{"formula": "zeta′-Ag2Ga", "case": "external pressure of 3 GPa", "xc": "PBE+D3(BJ)", "remark": "doubtful", "N(EF) [states/eV per atom]": 0.335}
{"formula": "HfNi2Ta", "sg": "P4/mmm", "xc": "DFT (PBE)", "N(EF) [states/eV per atom]": 0.979, "average Fermi velocity [10⁵ m/s]": 3.535}
{"formula": "MnSb2W", "sg": "P-3m1", "case": "external pressure of 6 GPa", "xc": "LAK", "remark": "doubtful: the k-mesh, or the interpolation on it, may be too coarse", "N(EF) [states/eV per atom]": 0.371, "average Fermi velocity [10⁵ m/s]": 4.207, "spin polarisation in the vicinity of the Fermi level [%]": -1.71}
{"formula": "MnNiPdPt", "sg": "Pmmm", "case": "external pressure of 16 GPa", "xc": "LAK", "N(EF) [states/eV per atom]": 0.429, "average Fermi velocity [10⁵ m/s]": 5.164, "spin polarisation in the vicinity of the Fermi level [%]": -18.14, "largest on-site spin moment [μ_B]": 3.889}
{"formula": "AsBi3Mn4", "sg": "P-6m2", "xc": "vdW-DF-cx", "N(EF) [states/eV per atom]": 0.487, "spin polarisation in the vicinity of the Fermi level [%]": 3.18, "largest on-site spin moment [μ_B]": 3.472}
{"formula": "Pb2Y", "sg": "P6/mmm", "xc": "DFT (PBEsol)", "remark": "doubtful", "N(EF) [states/eV per atom]": 0.590}
{"formula": "ordered AlP0.5Sb0.5", "sg": "R-3m", "xc": "DFT-LDA", "N(EF) [states/eV per atom]": 0.363}
{"formula": "C2VZr", "sg": "P4/mmm", "case": "+3% (001) biaxial strain, out-of-plane dimension fixed", "xc": "DFT (PBEsol)", "N(EF) [states/eV per atom]": 0.507, "average Fermi velocity [10⁵ m/s]": 3.865, "energy difference ΔE with respect to the unstrained lattice [meV atom⁻¹]": 35.11, "average of the two in-plane principal stresses (tension taken as positive) [GPa]": 16.40}
{"formula": "bismuth orthovanadate", "sg": "P-4m2", "xc": "DFT (PBE)", "N(EF) [states/eV per atom]": 0.166}
{"formula": "gallium monosulfide", "sg": "F-43m", "xc": "PBE+D3(BJ)", "N(EF) [states/eV per atom]": 0.841, "average Fermi velocity [10⁵ m/s]": 3.600, "relative energy vs. the R-3m polymorph [meV atom⁻¹]": 463.5}
{"formula": "Co3Fe2Ni", "sg": "Cm", "case": "ε_biax = +2.25% in the (100) plane", "xc": "DFT (PBE)", "N(EF) [states/eV per atom]": 0.918, "spin polarisation in the vicinity of the Fermi level [%]": -66.85, "largest on-site spin moment [μ_B]": 2.669, "average of the two in-plane principal stresses (tension taken as positive) [GPa]": 6.449}
{"formula": "B11 CuTi", "xc": "vdW-DF-cx", "N(EF) [states/eV per atom]": 0.610, "average Fermi velocity [10⁵ m/s]": 3.962, "relative energy vs. the P-6m2 polymorph [meV atom⁻¹]": -246.5}
{"formula": "GaGe2ScTe5", "sg": "P3m1", "case": "external pressure of 3 GPa", "xc": "rVV10", "N(EF) [states/eV per atom]": 0.413}
{"formula": "ZrTiSi2", "sg": "Pmc21", "xc": "DFT (PBE)", "remark": "doubtful", "N(EF) [states/eV per atom]": 0.275}
{"formula": "C15 HfNi2", "xc": "DFT-LDA", "N(EF) [states/eV per atom]": 0.683}
{"formula": "AgAuPd2", "sg": "C2/m", "xc": "DFT (PBEsol)", "N(EF) [states/eV per atom]": 0.581, "average Fermi velocity [10⁵ m/s]": 5.263}
{"formula": "B4FeNi3", "sg": "Pm", "case": "[010], [001] shear strain component = +3.6%", "xc": "DFT (PBEsol)", "N(EF) [states/eV per atom]": 0.431, "spin polarisation in the vicinity of the Fermi level [%]": -8.16, "largest on-site spin moment [μ_B]": 0.562, "energy difference ΔE with respect to the unstrained lattice [meV atom⁻¹]": 5.034, "shearing stress [GPa]": 5.735}
{"formula": "germanium monotelluride", "sg": "Fm-3m", "case": "using the MnTe cell parameters", "xc": "DFT (PBE)", "N(EF) [states/eV per atom]": 0.011, "G_Hill [GPa]": 49.11, "Young's modulus (Voigt–Reuss–Hill average) [GPa]": 120.2, "elastic stiffness c11 [GPa]": 211.9, "elastic stiffness c12 [GPa]": 2.84, "elastic stiffness c44 [GPa]": 28.00, "observed": "unstrained GeTe (R3m): shear modulus 23.4 GPa (ultrasonic pulse-echo time of flight), Young's modulus 50.9 GPa (resonant ultrasound spectroscopy at room temperature)"}
{"formula": "Pd3Cd3Sb2", "sg": "Pm", "case": "+3% biaxial strain in the (010) plane", "xc": "revPBE", "N(EF) [states/eV per atom]": 0.425}
{"formula": "titanium", "sg": "Fm-3m", "xc": "DFT (PBE)", "N(EF) [states/eV per atom]": 1.648, "average Fermi velocity [10⁵ m/s]": 3.596}
{"formula": "B20 nickel monosilicide", "xc": "DFT (PBE)", "N(EF) [states/eV per atom]": 0.314}
{"formula": "O6SeW", "sg": "P4/mmm", "case": "external pressure of 3 GPa", "xc": "vdW-DF-cx", "N(EF) [states/eV per atom]": 0.287}
{"formula": "CNTaW", "sg": "P3m1", "xc": "LDA (VWN)", "N(EF) [states/eV per atom]": 0.194}
{"formula": "VW", "sg": "Cmmm", "case": "ε_biax = -1% in the (001) plane", "xc": "DFT (PBE)", "N(EF) [states/eV per atom]": 0.878, "average Fermi velocity [10⁵ m/s]": 5.109, "average of the two in-plane principal stresses (tension taken as positive) [GPa]": -3.663}
{"formula": "C3NbTa2", "sg": "P-3m1", "case": "external pressure of 3 GPa", "xc": "DFT-LDA", "N(EF) [states/eV per atom]": 0.287}
{"formula": "BiPSiZn", "sg": "R3m", "xc": "DFT (PBE)", "N(EF) [states/eV per atom]": 0.660, "average Fermi velocity [10⁵ m/s]": 5.043}
{"formula": "Al3MnO6", "sg": "R3", "xc": "DFT (PBEsol)", "N(EF) [states/eV per atom]": 0.535, "spin polarisation in the vicinity of the Fermi level [%]": 100, "largest on-site spin moment [μ_B]": 3.234}
{"formula": "TiMo", "sg": "Cmmm", "xc": "DFT-LDA", "N(EF) [states/eV per atom]": 1.053, "average Fermi velocity [10⁵ m/s]": 4.909}
{"formula": "CoGaMnNb", "sg": "F-43m", "xc": "DFT-LDA", "N(EF) [states/eV per atom]": 0.116}
{"formula": "EuFeTi2O6", "sg": "Fm-3m", "case": "at 12 GPa", "xc": "DFT (PBEsol)", "N(EF) [states/eV per atom]": 0.850, "spin polarisation in the vicinity of the Fermi level [%]": 18.41, "largest on-site spin moment [μ_B]": 6.373}
{"formula": "BaO6SrV2", "sg": "P4/mmm", "xc": "DFT (PBEsol)", "N(EF) [states/eV per atom]": 0.348}
{"formula": "O6ReW", "sg": "P4/mmm", "xc": "DFT (PBE)", "N(EF) [states/eV per atom]": 0.161, "G_Hill [GPa]": 127.2, "Young's modulus (Voigt–Reuss–Hill average) [GPa]": 323.8, "elastic stiffness c11 [GPa]": 621.6, "elastic stiffness c12 [GPa]": 46.90, "elastic stiffness c13 [GPa]": 46.84}